| crystal | space group | expt. | functional | remark | E_form [eV per atom] |
|---|---|---|---|---|---|
| Ti3Zn2CuGa6 | C2/m | - | LDA | doubtful: it includes the strain energy of another functional's geometry | -0.44 |
| PNO | P32 | PNO (alloy, I-42d): formation enthalpy = -371.7 kJ/mol (298 K, high-temperature solution calorimetry in sodium molybdate melt) | GGA-PBEsol | - | -1.24 |
| tetragonal CuBaGe3 | I4mm, no. 107 | - | HSE06 | - | -0.35 |
| rhombohedral AlIn3P3As | R3m, no. 160 | - | optB86b-vdW | doubtful: it includes the strain energy of another functional's geometry | -0.27 |
| Ti4MgC2P | P-6m2 | - | PET-OMat-S (machine-learned potential) | - | -0.76 |
| tetragonal ZnAgMg2Ba | I4mm, no. 107 | - | SevenNet-l3i5 (machine-learned potential) | - | -0.22 |
| monoclinic Zr2N2O | C2/m, no. 12 | - | r²SCAN+rVV10 | - | -2.37 |
| hexagonal Sn2Ag2Ni | P-6m2, no. 187 | - | HSE06 | - | -0.05 |
| ZrNi4In | F-43m | - | MACE-MPA-0 (machine-learned potential) | - | -0.38 |
| tetragonal Hf3Se2 | I4/mmm, no. 139 | - | LDA | - | -1.00 |
| Ca3NP | P63/mmc | - | r²SCAN | - | -1.11 |
| orthorhombic ZnCoHf | Cmcm, no. 63 | - | r²SCAN | - | -0.32 |